According to DFT-HSE06, Gd2ScGaO6 (space group P21/c, #14) has a high-frequency dielectric constant of 4.19, a frequency of the lowest Γ-point optical mode of 86 1/cm and an ω_max(Γ) with LO–TO splitting of 679 1/cm.
At the DFT-HSE06 level, LiBaSr2CuSc2O5Te2 (space group I-4m2) shows a calculated direct gap Eg^dir of 3.13 eV and a calculated band gap including spin-orbit coupling of 2.74 eV.
According to r2SCAN+rVV10, NaSr6Ni8Ir2Zn3Si2 (space group P-3m1) has a crystallographic density Dx of 5.73 g/cc, an energy relative to competing phases of 42 meV atom⁻¹, a cohesive energy of 4.00 eV/atom and a DOS at EF of 0.54 per eV per atom.
According to RPBE, the (010) facet of β-trilithium tantalate has an energy of hydrogen adsorption with the revised Perdew–Burke–Ernzerhof (RPBE) functional of 1.85 eV.
At the DFT-r2SCAN level, the (01-12) facet of CuMgBe2AlO5 (space group R3m, #160) (remark: may be polar) shows a surface energy γ of 1.26 J m⁻².
At the r2SCAN+rVV10 level, the (100) facet of KNa2BiTe3 (space group P213, #198) shows an ionization energy of 4.88 eV.
According to DFT-HSE06, YAsO3 (space group Pnma, #62) has a V/N of 13.8 Å3/atom.
According to HSE06, as a correction to r2SCAN+rVV10, the (101) surface of CsPrTeCl2 (space group Pnma) (against: GaAs) (remark: 4f levels left out) has an E_vac − E_VBM (HSE06) of 5.26 eV and an EA (HSE06) of 2.65 eV.
At the r2SCAN+U level, SrCaCo(PO4)2 (space group P-1, #2) shows a magnetic moment of 0.00 Bohr magnetons per atom.
At the DFT-r2SCAN level, the (110) facet of Zn6SnO8 (space group Fm-3m, #225) shows an ionization energy of 5.87 eV.
According to DFT-r2SCAN, the (010) facet of Tl2Cu5Te5 (space group Cmcm, #63) (slab: large) has an Ead of H using r²SCAN of 0.71 eV.
At the DFT-HSE06 level, BaHf3V8O24 (space group P-1, #2) shows a V/N of 14.6 Å3/atom.
According to r2SCAN+rVV10, Pb2Sn7Te10 (space group P4/mmm) has a magnetic moment of 0.00 Bohr magnetons per atom.
According to DFT-r2SCAN, V(Cu)× in Ti3CuAu2 (space group P4/nmm, #129) (Cu-rich limit) has a formation enthalpy of 1.46 eV.
According to DFT-r2SCAN, FeIrSi (space group Pnma, #62) has a B0 of 203 GPa.
According to HSE06 with spin-orbit coupling where it matters, at 300 K, Mg2ZnBeTe4 (space group I-4, #82) has a density of states effective mass of holes calculated with the HSE06 hybrid functional of 0.94 m_e.
At the DFT-r2SCAN level, Mg2TaN3 (space group C2/m) shows a crystallographic density Dx of 7.23 g/cc, an energy relative to competing phases of -84 meV atom⁻¹ and a cohesive energy of 5.61 eV/atom.
At the DFT-r2SCAN level, Ta2MoC3 (space group Immm) shows a B0 of 339 GPa.
According to r2SCAN, against HSE06's band edges, Zn(Ga) in MgGa2SiN4 (space group I-42m, #121) has an ionisation energy of the defect's deepest level with respect to the closer band edge of 1.02 eV and an EA − EV of 1.02 eV.
Measurements on SnSe (orthorhombic (GeS-type, Pnma)) find an ionisation energy of 4.92 eV ((100) face, XPS secondary cut-off). At the r2SCAN+rVV10 level, the (010) facet of beta-stannous selenide shows an ionization energy of 4.42 eV.
At the DFT-r2SCAN level, MgZn4O5 (space group I-4) shows a crystallographic density Dx of 5.15 g/cc, an energy relative to competing phases of 31 meV atom⁻¹ and a cohesive energy of 4.05 eV/atom.
According to DFT-HSE06, LuGaZrSn4O13 (space group C2/m, #12) has a magnetic moment of 0.00 Bohr magnetons per atom.
At the r2SCAN+rVV10 level, the (10-10) surface of CdZn2Sn3N6 (space group P31m) shows a surface energy γ of 1.85 J m⁻².
Experiment gives SrPd3O4 (Pm-3n) a band gap of 0.22 eV (cubic NaPt3O4-type, ceramic, transport measurements). According to PBEsol with ACBN0's U's, SrPd3O4 (space group Pm-3n, #223) has a calculated ACBN0 band gap of 0.00 eV.